NdCuGe2 (Cmcm) / DFT-r2SCAN / bulk modulus 94 GPa
triclinic C4H8AgFN8 (P-1) / r2SCAN+rVV10 / volume 9.7 Å³ per atom; vs experimental value: volume 10.10 Å³/atom (diffraction)
Cs2SnF6 (P-3m1) / r2SCAN shifted to the HSE06 gap / refractive index at 589 nm (across c) 1.50 / refractive index at 589 nm (along c) 1.49
rhombohedral K3Sc3NpS8 (R-3m) / r2SCAN+rVV10 shifted to the HSE06 gap / refractive index at 589 nm (across c) 2.29 / refractive index at 589 nm (along c) 2.09
tetragonal Ca3ScPd4 (P4/mmm) / DFT-r2SCAN / bulk modulus 70 GPa
triclinic Tl2SrPu3O12 (P-1) / r2SCAN+U / other spins edge below the valence band top 0.01 eV / other spins edge above the conduction band bottom 0.05 eV
monoclinic AgAl2O(BO3)2 (C2) / DFT-r2SCAN / effective density of valence states at 300 K 2.4e+20 per cm³ / distance to the next valence band of its spin 0.06 eV / distance to the valence top of the other spin 0.01 eV
triclinic C26H36MnN2O14 (P-1) / r2SCAN+rVV10 / electron density of states mass 11 m_e / effective density of conduction states at 300 K 9.5e+20 per cm³ / distance to the next conduction band of its spin 0.04 eV / distance to the conduction bottom of the other spin 0.00 eV / hole density of states mass 8.7 m_e / effective density of valence states at 300 K 6.4e+20 per cm³